First-principles data

Stillinger-Weber (force field) gives Cd3ZnS2Te2 (P3m1) (at 6 GPa) a volume per atom of 25.4 Å³/atom.
SevenNet-l3i5 (machine-learned potential) gives SrCu (R-3m) (ε_[0001] = -1%, uniaxial) a lowest optical-branch frequency at the BZ center (negative for an imaginary mode) of 70.91 1/cm.
WC predicts that HfCo2In (Fm-3m) has a DOS within ~0.2 eV of EF of 0.389 states/eV per atom, an average Fermi velocity of 4.172 10⁵ m/s, an electron spin polarization in an energy window around EF of 70.22 % and a maximum site-projected spin moment of 0.658 μB.
vdW-DF3-opt1 predicts that HfIrPtAu (Pmmm) has a volume per atom of 16.2 Å³/atom.
DFT-HSE06 gives Al5P2AsBi2 (I-4m2) (with the lattice vectors of Al5P2AsSb2) an average distance from each atom to its closest neighbor of 2.482 Å and a Bi-site bond length averaged over the 4 nearest neighbours of 2.645 Å.
DFT-r2SCAN gives AuCd (R-3m) a volume per atom of 19.0 Å³/atom. In experiments on AuCd (Pm-3m), the volume is 18.30 Å³/atom (diffraction).
DFT-HSE06 gives NiAg3 (Pmmm) a lowest optical-branch frequency at the BZ center (negative for an imaginary mode) of 90.29 1/cm.
DFT-HSE06 gives Co4ZrTaSi4 (Cmmm) (+0.8% biaxial strain parallel to (001)) a DOS within ~0.2 eV of EF of 0.294 states/eV per atom, a strain energy per atom of 2.496 meV atom⁻¹ and an average in-plane stress (tensile positive) of 3.856 GPa.
r2SCAN+rVV10 predicts that CsKLiP (R3m) (remark: doubtful: it relaxed to a cell whose proportions differ from the given one's by over 8%) has a hole conductivity effective mass (directional harmonic mean) of 0.439 m_e.
HSE12s gives SrIrGe2 (R-3m) a lowest optical-branch frequency at the BZ center (negative for an imaginary mode) of -41.00 1/cm.
HSE12s+SOC gives HfPdCuGa2 (I-4m2) (with the lattice vectors of HfPdCuSi2) a DOS within ~0.2 eV of EF of 0.475 states/eV per atom.
DFT-PBEsol gives GeSi10C (P3m1) an isotropic shear modulus μ (Hill approximation) of 57.45 GPa, a Young's modulus E in the Hill approximation of 143.8 GPa, an elastic stiffness c11 of 166.6 GPa, an elastic stiffness c12 of 61.50 GPa, an elastic stiffness c13 of 48.43 GPa and an elastic stiffness c33 of 219.6 GPa.
DFT-PBEsol predicts that Ag2CdI4 (P-42m) has an electron effective mass m* of 0.22 m_e.
DFT-HSE06 gives HgBe2SSe2 (P3m1) a calculated energy band gap of 1.47 eV.
DFT-PBEsol predicts that TiNiGa (P-62m) (-0.5% biaxial strain parallel to (10-10)) (remark: without LO-TO splitting) has a highest optical phonon frequency at Γ of 277 1/cm.
vdW-DF3-opt1 gives BaAlInSe2Te2 (Ama2) a hole conductivity effective mass (directional harmonic mean) of 0.726 m_e and an E_mix (ref. BaAl2Se2Te2 and BaIn2Se2Te2, both Cccm) of 4.204 meV atom⁻¹.
DFT-r2SCAN gives Hg4RhNi (I4/mmm) a volume per atom of 20.5 Å³/atom.
DFT-r2SCAN predicts that Sc2YAlO6 (R-3) has a compression modulus of 160 GPa.
optB86b-vdW predicts that Zr2Sn3S4Se6 (P3m1) has a calculated energy band gap of 0.26 eV.
DFT-HSE06 gives Pb2HgSnSe4 (R-3m) a formation energy per atom of -0.42 eV per atom.
DFT-PBEsol gives PbSi4C5 (I-4) an elastic stiffness c13 of 123.4 GPa, an elastic stiffness c33 of 337.3 GPa, an elastic stiffness c44 of 196.1 GPa, a Hill-averaged Poisson ratio of 0.189, a longitudinal wave speed cL in a polycrystal of 8.520 km/s and a transverse sound velocity vt of the polycrystalline aggregate of 5.275 km/s.
DFT (LDA) predicts that Sc2Se3 (Immm) has a volume per atom of 22.6 Å³/atom.
PBEsol+SOC gives MgSnTe2 (P3m1) a calculated lowest direct band-gap energy E_dir of 1.129 eV.
HISS predicts that WMo3S8 (P-6m2) has a calculated energy band gap of 1.42 eV.
EAM (force field) gives L21 Co2FeAl (ε_[111] = -0.75%, uniaxial) a volume per atom of 12.1 Å³/atom.
optB88-vdW gives ZrHfSn (P4/nmm) a formation energy per atom of -0.40 eV per atom.
r2SCAN+rVV10 gives HfCuNi (I4mm) a volume per atom of 14.2 Å³/atom.
r2SCANh+SOC predicts that Pb2SeS (C2/m) has a calculated energy band gap of 0.45 eV. Experiment gives PbS0.5Se0.5 (alloy, Fm-3m) a band gap of 0.33 eV (300 K).
DFT-r2SCAN predicts that 4H-GeC has a crystal density of 5.891 g/cc, an average distance from each atom to its closest neighbor of 1.977 Å, a cell length a of 3.227 Å, a lattice constant c of 10.58 Å and a Ge-site bond length averaged over the 4 nearest neighbours of 1.979 Å.
B1WC gives NaLiSrSiO4 (I-4) ((001) plane strained biaxially by -3%, remaining dimensions unchanged) a calculated energy band gap of 6.59 eV.
WC gives La2AsO2 (I4/mmm) (on the lattice of Y2AsO2) a DOS within ~0.2 eV of EF of 0.283 states/eV per atom.
DFT-PBEsol predicts that RhGa2In (I-4m2) has a ρλ figure of merit for basal-plane transport of 9.252 10⁻¹⁶ Ω m² and a bulk resistivity × MFP, c direction of 13.47 10⁻¹⁶ Ω m².